With r2SCAN meta-GGA, we obtain for Hf2CrN3 (hafnium chromium nitride) (space group Immm) (-1.5% biaxial strain in the (001) plane) an electronic density of states near the Fermi level (within about 0.2 eV) of 0.240 states/eV per atom, an electron spin polarization in an energy window around E_F of -8.15 %, a largest local magnetic moment (spin contribution) of 2.649 μ_B and a half-trace of the in-plane stress tensor (compression negative) of -8.023 GPa. With HSE06 hybrid DFT, we obtain for InB3P3As (space group P3m1) an electronic density of states near the Fermi level (within about 0.2 eV) of 0.147 states/eV per atom. Calculations on CaCoCu2 (space group R3m) with HSE06 hybrid DFT yield an electronic density of states near the Fermi level (within about 0.2 eV) of 0.360 states/eV per atom, an electron spin polarization in an energy window around E_F of -8.74 % and a largest local magnetic moment (spin contribution) of 1.975 μ_B. With GGA-PBEsol, we obtain for ScMn2Si2 (scandium manganese silicide) (space group I4/mmm) an electronic density of states near the Fermi level (within about 0.2 eV) of 0.578 states/eV per atom, an electron spin polarization in an energy window around E_F of 11.81 %, a Voigt–Reuss–Hill shear modulus of 52.96 GPa, a Hill-averaged Young's modulus of 142.4 GPa, a C11 of 177.9 GPa and a C12 of 160.9 GPa. With WC, we obtain for Cd2InN (cadmium indium nitride) (space group P63/mmc) an electronic density of states near the Fermi level (within about 0.2 eV) of 0.465 states/eV per atom. Calculations on the Ca-Nb-Ir compound CaNb2Ir2 (space group I4/mmm) with DFT-LDA yield an electronic density of states near the Fermi level (within about 0.2 eV) of 0.539 states/eV per atom. With HSE06 hybrid DFT, we obtain for TaNbCr4 (space group F-43m) (on the lattice of HfNbCr4) an electronic density of states near the Fermi level (within about 0.2 eV) of 0.566 states/eV per atom. With r2SCAN+D3(BJ)+SOC, we obtain for the Ru-Ag compound Ru2Ag (space group R32) an electronic density of states near the Fermi level (within about 0.2 eV) of 1.389 states/eV per atom. With WC, we obtain for ScCoNiB2 (space group I-4m2) an electronic density of states near the Fermi level (within about 0.2 eV) of 0.407 states/eV per atom. Calculations on the Ru-Pt-Ga compound RuPtGa2 (space group P4/mmm) with GGA-PBEsol yield an electronic density of states near the Fermi level (within about 0.2 eV) of 0.293 states/eV per atom, a ⟨v_F⟩ of 5.499 10⁵ m/s, a Voigt–Reuss–Hill shear modulus of 71.51 GPa, a Hill-averaged Young's modulus of 193.1 GPa, a C11 of 307.0 GPa and a C12 of 158.6 GPa. Calculations on Pb2CaSbBr2Cl (space group P4/mmm) with r2SCAN meta-GGA yield an electronic density of states near the Fermi level (within about 0.2 eV) of 0.119 states/eV per atom. With HSE12s, we obtain for AuSnSb (gold tin antimonide) (space group Pmn21) an electronic density of states near the Fermi level (within about 0.2 eV) of 0.348 states/eV per atom. With LAK, we obtain for CaCdYZn (space group P4mm) (on the lattice of CaMgYZn) an electronic density of states near the Fermi level (within about 0.2 eV) of 0.625 states/eV per atom and a ⟨v_F⟩ of 4.366 10⁵ m/s. Calculations on Ta6O (space group C2/m) (+2.4% biaxial strain in the (001) plane, other dimensions held) with HSE12s+SOC yield an electronic density of states near the Fermi level (within about 0.2 eV) of 0.443 states/eV per atom, an energy relative to the unstrained structure of 29.21 meV/atom and a half-trace of the in-plane stress tensor (compression negative) of 11.39 GPa. With HSE12s, we obtain for CsCl-type CoSi (space group Pm-3m) (+0.5% uniaxial strain along [001]) an electronic density of states near the Fermi level (within about 0.2 eV) of 0.118 states/eV per atom, an electron spin polarization in an energy window around E_F of 36.62 %, a largest local magnetic moment (spin contribution) of 1.195 μ_B, an energy relative to the unstrained structure of 0.090 meV/atom and a stress along the uniaxial loading direction (positive for tension) of 0.696 GPa. In the lab, unstrained FeGe (P6/mmm) shows an ordered moment of 1.6 μB (single crystal, for Fe, 4.2 K, single-crystal neutron diffraction). Calculations on hexagonal FeGe (space group P6/mmm) (+3% biaxial strain in the (10-10) plane) with HISS yield an electronic density of states near the Fermi level (within about 0.2 eV) of 0.262 states/eV per atom, an electron spin polarization in an energy window around E_F of 13.46 %, a largest local magnetic moment (spin contribution) of 3.014 μ_B, an energy relative to the unstrained structure of 18.35 meV/atom and a half-trace of the in-plane stress tensor (compression negative) of 5.857 GPa.